NaBiTeO6 (space group P312) / DFT-HSE06 / calculated band gap: 2.94 eV
SrNI (space group C2/m) / vdW-DF-cx / calculated band gap: 0.00 eV
Sr₈Mn₈O₂₁ (space group P2/m) / r2SCAN+U / calculated band gap: 1.24 eV
SmSc(BO3)2 (space group R-3) / DFT-HSE06 (remark: 4f levels left out) / calculated band gap: 6.56 eV
Pb3Mg4TiO12 (space group P1) / DFT-HSE06 / calculated band gap: 2.72 eV
Th₃RhIr₂Sn₃ (space group P6̄m2) / DFT-r2SCAN / calculated band gap: 0.00 eV
CaPtF₆ (space group R3̄) / an optimally tuned hybrid with spin-orbit coupling / calculated band gap: 7.64 eV
BAs (space group R3m) / DFT-HSE06 / calculated band gap: 1.85 eV; vs measured: BAs (zincblende, F-43m): band gap 1.82 eV
Cs₂Ba₂Mg₃(CO₃)₆ (space group R3̄) / HSE06+D3 / calculated band gap: 5.25 eV
GdZnPO (space group R3̄m) / r2SCAN+rVV10 / calculated band gap: 1.35 eV
AcCl3 (space group P63/m) / DFT-r2SCAN / calculated band gap: 5.62 eV
KI (space group Cmcm) / DD-RSH-CAM with spin-orbit coupling / calculated band gap: 6.03 eV; vs measured: KI (Fm-3m): optical gap 5.8 eV (lowest absorption peak)